Computed values

| compound | symmetry | system | lab value | functional | atomic volume [Å³ per atom] |
|---|---|---|---|---|---|
| SnTe | Pnma | +1.6% biaxial strain in the (100) plane | unstrained SnTe (Fm-3m): volume = 31.11 Å³/atom (diffraction) | r2SCAN+rVV10 | 33.2 |
| ordered NbSe$_{0.5}$S$_{0.5}$ | Cm | - | - | DFT-r2SCAN | 16.8 |
| SnNbPt2Se8 | P2/m | - | - | rVV10 | 24.0 |
| Mo-Ga compound MoGa$_2$ | P6$_2$22 | +1.5% biaxial strain in the (0001) plane | - | PET-OMat-S (machine-learned potential) | 18.5 |
| C7H6N2 | P21 | at 2 GPa | C7H6N2 (P21) at ambient pressure: volume = 9.55 Å³/atom (110 K, diffraction) | PET-OMAD-S+D3(BJ) (machine-learned potential) | 8.0 |
| zirconium germanide ZrGe$_2$ | P6$_2$22 | - | ZrGe2 (Cmcm): volume = 17.78 Å³/atom (diffraction) | DFT-PBEsol | 17.6 |
| Ti4AuHgC2 | P-6m2 | - | - | MS-B86bl | 14.3 |
| C$_{18}$H$_{16}$Se$_2$ | P2$_1$/c | - | - | SevenNet-l3i5+D3(BJ) (machine-learned potential) | 10.3 |